DFT results

At the DFT-LDA level, the (11-20) face of Ge5Si2C [No. 156] (d_slab = 3.8 Å) shows an ionization energy of 5.00 eV.
At the r²SCAN level, an Au_Zn center (site 1 of 2) in MgCdZn2O4 [No. 6] (substituted fraction x = 1/8) shows a net spin moment of the cell of 1 μB and a largest spin moment on one atom of 0.292 μB.
At the GGA-PBEsol level, HfWO4 [No. 7] shows a density of states within about 0.4 eV of the Fermi level of 0.363 states/eV per atom.
According to r²SCAN, a Pb_Sb center in nickel antimony sulfide (NiSbS) [No. 198] (12.5% Pb-doped) has a lattice constant a of 5.938 Å, a mean distance from the doped site to its 4 nearest neighbours of 2.654 Å and a change in volume per atom of 0.435 %.
At the GGA-PBE level, the (100) surface of Sc4YN5 [C2/m] (9.4 Å film) shows a computed smallest direct gap of 0.700 eV.
At the GGA-PBE level, MgZn5O6 [No. 156] shows a computed widest gap near the Fermi level of 0.965 eV and a computed gap between filled and empty levels of 0.965 eV.
According to vdW-DF-cx, the (001) face of MoCr2Si6 [No. 21] (d_slab = 6.4 Å) (remark: doubtful) has a work function of 4.49 eV.
According to GGA-PBE, P substituting for S (next to 3 Co and 1 S) in FeCo3S8 [R-3] (1 in 16) has a lattice constant a of 7.719 Å, a lattice constant c of 9.487 Å, a mean distance from the doped site to its 4 nearest neighbours of 2.243 Å and a change in volume per atom of -0.772 %.
According to GGA-PBE, the (11-20) face of K4HgP2 [No. 166] (d_slab = 14.0 Å) has an ionization energy of 2.76 eV.
According to SevenNet-l3i5 (machine-learned potential), the (110) face of rock-salt lithium chloride (d_slab = 9.0 Å) has a surface energy of 0.31 J/m2.
In experiments on ZrAl3 (phase not stated), the work function is 3.31 eV (1400 K, approximate). At the GGA-PBEsol level, the (100) face of D023 zirconium trialuminide [No. 139] (d_slab = 4.0 Å) shows a work function of 4.02 eV.
According to revPBE, the (111) surface of L12 Ni3Fe [Pm-3m] (10.2 Å film) (remark: doubtful: it includes the strain energy of another functional's geometry) has a surface energy of 1.82 J/m2.
According to r²SCAN, Ba2MoWO8 [No. 82] has a volume of 16.8 Å³/atom.
At the HSE03 level, a (001) film of CsI (about 8 Å thick, with Tl for the outermost Cs) shows an electron affinity of 2.57 eV.
According to GGA-PBE, Ta2AsP [No. 44] has an elastic Debye temperature of 391.7 K.
According to PBE+D3(BJ), InBiSbAsSeTe5 [No. 6] has a density of 6.937 g/cm³, a mean distance to the nearest neighbour of 2.922 Å, a lattice constant a of 7.225 Å, a lattice constant b of 4.205 Å, a lattice constant c of 10.02 Å and a β of the conventional cell of 103.4 °.
At the GGA-PBE level, the (100) face of LaLuS3 [No. 11] (d_slab = 20.6 Å) shows an ionization energy of 5.58 eV.
According to MS2, a V_Mg× center (site 3 of 3) in Mg5ZnO6 [No. 65] (24-site supercell, all Δμ = 0 relative to the elemental phases) (remark: doubtful: it includes the strain energy of another functional's geometry) has a formation energy of 7.98 eV.
At the DFT-LDA level, the (110) face of IrNi2Au [No. 47] (d_slab = 6.5 Å) shows a density of states within about 0.2 eV of the Fermi level of 1.750 states/eV per atom, a spin polarisation near the Fermi level of -20.32 % and a largest spin moment on one atom of 0.577 μB.
At the PBE+rVV10L level, the (010) surface of Ni2GeSi [P21/m] (6.9 Å film) shows a density of states within about 0.2 eV of the Fermi level of 0.463 states/eV per atom.
According to AM05, Hg4Se3S [P-43m] has an energy of mixing from HgSe and HgS in the F-43m structure of 4.229 meV/atom.
Experimentally, Fe3Ga (Fm-3m) has an ordered moment of 1.7 μB (for Fe). At the AM05 level, L12 Fe3Ga shows a density of states within about 0.4 eV of the Fermi level of 0.612 states/eV per atom, a spin polarisation near the Fermi level of -32.94 % and a largest spin moment on one atom of 2.348 μB.
According to GGA-PBE, Pd6ZnHg [No. 187] (remark: doubtful) has a density of states within about 0.4 eV of the Fermi level of 0.805 states/eV per atom.
According to GGA-PBE, the (11-20) face of InGaPSb [No. 160] (d_slab = 6.4 Å) has a surface energy of 0.33 J/m2.
At the PW91 level, a V_Si× center in SiSn [No. 216] (in the silicon-rich limit, using a cell of 32 atoms) (remark: doubtful: it includes the strain energy of another functional's geometry) shows a formation energy of 1.43 eV.
According to DFT-LDA, the (010) surface of ScInN2 [C2/m] (6.4 Å film) has an ionization energy of 4.64 eV.
At the r²SCAN level, the (100) face of PtNiSi2 [No. 31] (d_slab = 3.5 Å) shows a mean distance to the nearest neighbour of 2.223 Å, a distance between the film's outermost nuclei of 1.698 Å and a shortest distance between two atoms of 2.177 Å.
At the PBE+D3(BJ) level, a Si_Ga center (next to 1 Ga and 3 S) in InGa3Se2S2 [No. 156] (substituted fraction x = 1/12) shows a lattice constant a of 3.763 Å, a lattice constant c of 15.79 Å, a mean distance from the doped site to its 4 nearest neighbours of 2.274 Å and a change in volume per atom of -0.277 %.
At the r²SCAN level, La2Ag4MgIn [P4/mmm] shows a density of 7.486 g/cm³, a mean distance to the nearest neighbour of 3.118 Å, a mean distance from In to its 8 nearest neighbours of 3.143 Å and a mean distance from Mg to its 8 nearest neighbours of 3.110 Å.
In experiments on bulk CuInSe2 (chalcopyrite, I-42d), the band gap is 1.04 eV (single crystal, 300 K, spectroscopic ellipsometry). At the r²SCAN level, the (110) face of chalcopyrite copper indium diselenide [No. 122] (d_slab = 8.2 Å) shows a computed smallest direct gap of 0.901 eV.
According to vdW-DF-C09, the (11-20) surface of Al2PAs [P3m1] (7.9 Å film) has an ionization energy of 5.60 eV.
At the GGA-PBEsol level, ScAl3O6 [R3] shows a mean electron effective mass of 2.37 m_e.